Calculated properties

Q: What does r2SCAN+rVV10 give for Ni31Si12 [P321]?
A: The spin moment per Ni atom is 0.00 μ_B.

Measurements on LiGaTe2 (I-42d) find a band gap of 2.31 eV (chalcopyrite).
Q: What does rev-vdW-DF2 give for chalcopyrite LiGaTe2?
A: The calculated smallest valence-to-conduction band separation at the same k-point is 1.58 eV.

In the lab, FeSO4 (Pnma) shows a volume of 11.81 Å³/atom (293 K, diffraction).
Task: estimate the vdW-DF2 result for FeSO4 [Pnma].
Answer: atomic volume 12.7 Å³ per atom

Measurements on PtTe (R-3m) find a volume of 22.65 Å³/atom (diffraction).
Q: What does revPBE give for rhombohedral PtTe [R-3m]?
A: The atomic volume is 24.7 Å³ per atom.

Q: What does vdW-DF-cx give for triclinic AgPd(IO3)3 [P-1]?
A: The calculated band gap is 1.59 eV.

In the lab, BaMnO3 (P63/mmc) shows a volume of 13.54 Å³/atom (diffraction).
Task: estimate the AM05 result for BaMnO3 [P63mc].
Answer: atomic volume 13.2 Å³ per atom

Task: estimate the DFT-r2SCAN result for B2 TiCo [Pm-3m].
Answer: atomic volume 13.3 Å³ per atom

When Y2Mo4O15 (P21/c) is measured, the band gap is 3.5 eV (monoclinic, powder, UV-vis diffuse reflectance).
Q: What does r2SCAN0 give for monoclinic Y2Mo4O15 [P2_1/c]?
A: The calculated band gap is 6.04 eV.

Experimentally, RuP2 (Pnnm) has a volume of 14.42 Å³/atom (diffraction).
Task: estimate the rVV10 result for marcasite-type RuP2 [Pnnm].
Answer: atomic volume 15.2 Å³ per atom

Q: What does DFT-PBEsol give for YB6 [Pm-3m]?
A: The atomic volume is 9.7 Å³ per atom.

Experiment gives Bi12SiO20 (I23) a bulk modulus of 63 GPa (powder, synchrotron X-ray diffraction under pressure).
Q: What does PET-MAD, Reuss's bound at 300 K, on a structure that the potential relaxed and DFT didn't give for cubic Bi12SiO20 [I23]?
A: The incompressibility is 57 GPa.

Task: estimate the BEEF-vdW result for hexagonal K2ReH9 [P-62m].
Answer: E_form -0.20 eV per atom

Experiment gives CaMgSiO4 (Pnma) a bulk modulus of 113 GPa (monticellite, 300 K).
Task: estimate the r2SCAN+D4 result for CaMgSiO4 olivine.
Answer: incompressibility 113 GPa

Q: What does RPBE give for 1T-CrTe2 [P-3m1]?
A: The E_form is -0.22 eV per atom.

Task: estimate the LAK result for orthorhombic Mo2BC [Cmcm].
Answer: incompressibility 316 GPa

Measurements on BeAl2O4 (Pnma) find a band gap of 9.0 eV (single crystal, 300 K, estimate from VUV reflection and luminescence excitation spectra).
Q: What does B3LYP give for chrysoberyl (BeAl2O4) (at the r2SCAN geometry)?
A: The calculated band gap is 8.83 eV.

Task: estimate the rVV10 result for rock-salt KH.
Answer: calculated smallest valence-to-conduction band separation at the same k-point 3.33 eV

Task: estimate the revPBE+D3 result for chalcopyrite ZnGeAs2 [I-42d].
Answer: orientation-averaged shear modulus G 39.7 GPa, Young's modulus (isotropic average) 100 GPa, polycrystalline Poisson's ratio ν 0.262, elastic stiffness c11 105 GPa, elastic stiffness c12 52.4 GPa and elastic stiffness c13 52.8 GPa

Experimentally, Cr5B3 (I4/mcm) has a formation enthalpy of -248.9 kJ/mol, or -0.3225 eV/atom (tetragonal, 298 K).
Task: estimate the LAK result for Cr5B3 [I4/mcm].
Answer: E_form -0.15 eV per atom

When SrCu2O2 (I41/amd) is measured, a = 5.48 Å (single crystal, X-ray diffraction).
Q: What does optB86b-vdW give for tetragonal SrCu2O2 [I4_1/amd]?
A: The a is 5.446 Å and the length of lattice vector c is 9.851 Å.

In experiments on AlBr3 (P21/c), the formation enthalpy is -125.8 kcal/mol, or -1.364 eV/atom (298 K).
Q: What does r2SCAN-L give for monoclinic AlBr3 [P2_1/c]?
A: The E_form is -1.19 eV per atom.

In the lab, GaV4S8 (F-43m) shows a band gap of 0.26 eV (cubic lacunar spinel, single crystal, 300 K, infrared reflectivity).
Q: What does DFT-HSE06 give for lacunar spinel GaV4S8 [F-43m]?
A: The calculated smallest valence-to-conduction band separation at the same k-point is 1.42 eV.

Q: What does MACE-MPA-0 (a learned potential that was trained on PBE), at its own relaxed structure and not DFT's give for FeB-type YPt?
A: The atomic volume is 22.4 Å³ per atom.

Q: What does DFT-PBEsol give for monoclinic NaSmP2S6 [P2_1/c] (remark: 4f levels left out)?
A: The calculated band gap is 2.69 eV.